Computed values

1. orthorhombic Al4PAs3 (Pmm2), (001) biaxial strain, ε = -2.4%: DFT-PBE calculated lowest direct bandgap 1.450 eV
2. monoclinic Ga3AlO6 (Cm), (001) biaxial strain, ε = -1%: HSE06@PBE calculated lowest direct bandgap 4.645 eV [measured: Al0.5Ga1.5O3 (alloy, monoclinic beta, C2/m): band gap = 5.15 eV (film, XPS energy loss onset)]
3. tetragonal BaSrTi2O6 (BST50) (P4/mmm): GW (G0W0 from PBE) calculated lowest direct bandgap 3.288 eV [measured: BaSrTi2O6 (alloy, Pm-3m): smallest direct gap = 3.96 eV (film, optical transmittance)]
4. trigonal LaScO3 (lanthanum scandate) (P3m1): HSEsol calculated lowest direct bandgap 5.344 eV [measured: LaScO3 (Pnma): band gap = 6.0 eV (onset of optical conductivity)]
5. trigonal BaMg2Bi2 (P-3m1): HSE06@PBE calculated lowest direct bandgap 1.298 eV
6. trigonal Mo2Se3Te (P3m1), (0001) biaxial strain, ε = -0.75%: HSE06@PBE calculated lowest direct bandgap 1.768 eV [measured: Mo2Se3Te (alloy, P63/mmc): optical gap = 1.42 eV (1 layer, photoluminescence peak)]
7. wurtzite AlAs (P63mc): GW (G0W0 from PBE) calculated lowest direct bandgap 2.440 eV [measured: AlAs (zincblende, F-43m): smallest direct gap = 3.14 eV (300 K, transmission)]
8. monoclinic HfTi2GeO8 (Pm): PBE+U calculated lowest direct bandgap 3.744 eV
9. tetragonal HfWO5 (I4mm), in the unit cell of TiWO5: DFT-PBE calculated lowest direct bandgap 1.666 eV
10. wurtzite cadmium selenide (P63mc): DFT-PBEsol calculated lowest direct bandgap 0.539 eV [measured: band gap = 1.75 eV (n-type)]
11. Sr2HfZrO6 (I4/m): DFT-r2SCAN calculated lowest direct bandgap 4.455 eV
12. trigonal GaBP2 (P3m1), +2% uniaxial deformation along [0001]: revPBE calculated lowest direct bandgap 0.940 eV
13. monoclinic ZrWO5 (Pm), (100) biaxial strain, ε = -3%: HSE06@PBE calculated lowest direct bandgap 4.019 eV
14. WMo3Se8 (Pmm2), -3.6% biaxial strain in the (010) plane: rev-vdW-DF2 calculated lowest direct bandgap 0.890 eV
15. sulvanite-type Cu3TaSe4 (P-43m): DFT-HSE06 calculated lowest direct bandgap 3.029 eV
16. trigonal MgCd2Te3 (P3m1): HSE06@PBE calculated lowest direct bandgap 1.899 eV
17. orthorhombic CsCdClI2 (Pmmm), (010) biaxial strain, ε = +1%: DFT-PBEsol calculated lowest direct bandgap 1.714 eV
18. trigonal Al4Se3S (P3m1), (0001) biaxial strain, ε = -0.5%: GW (G0W0 from PBE) calculated lowest direct bandgap 3.449 eV
19. trigonal PbGe2Se3 (P-3m1), (0001)-plane biaxial strain: +1.6%, cell clamped out of plane: DFT-r2SCAN calculated lowest direct bandgap 0.346 eV
20. NaO4I (I41/a), +1.2% uniaxial strain along [110]: HSE06@PBE calculated lowest direct bandgap 4.020 eV
21. tetragonal PbSrTi2O6 (P4/mmm): DFT-HSE06 calculated lowest direct bandgap 2.788 eV
22. tetragonal ZrTiO4 (zirconium titanate) (P-4m2): DFT-HSE06 calculated lowest direct bandgap 4.016 eV [measured: ZrTiO4 (alloy, Pbcn): band gap = 3.65 eV (diffuse reflectance at room temperature)]
23. hexagonal antiperovskite SbBa3N: DFT-HSE06 calculated lowest direct bandgap 1.520 eV
24. monoclinic GeHf2N4 (Pm): HSE06@PBE calculated lowest direct bandgap 2.393 eV
25. β-NaFeO2-type magnesium silicon nitride, +2% uniaxial deformation along [100]: HSE06@PBE calculated lowest direct bandgap 5.670 eV [measured: MgSiN2 (Pna21): smallest direct gap = 6.35 eV (film, optical transmittance)]
26. orthorhombic P2S3 (diphosphorus trisulfide) (Pnma): HSE06@PBE calculated lowest direct bandgap 1.355 eV
27. tetragonal Sr2ZrSnO6 (I4/m): DFT-PBE calculated lowest direct bandgap 4.002 eV
28. InAlO3 (R3), +2.25% biaxial strain in the (0001) plane, other dimensions held: HSE06@PBE calculated lowest direct bandgap 3.807 eV
29. trigonal MgZnO2 (P3m1): HSE06+D3(BJ)-ATM calculated lowest direct bandgap 3.410 eV [measured: MgZnO2 (alloy, P63mc): band gap = 4.5 eV (film)]
30. WMoS4, two-dimensional crystal, uniaxial strain of +6% in the sheet plane, transverse to the shortest primitive vector: HSE06@PBE calculated lowest direct bandgap 2.032 eV
31. half-Heusler zirconium nickel tin, (001) biaxial strain, ε = -2%: AM05 calculated lowest direct bandgap 0.757 eV [measured: unstrained ZrNiSn (half-Heusler, F-43m): smallest direct gap = 1.0 eV (single crystal, optical reflectivity with Kramers-Kronig analysis)]
32. tetragonal LaYAl2O6 (I-42m), (001)-plane biaxial strain: -1.5%, cell clamped out of plane: rSCAN calculated lowest direct bandgap 4.100 eV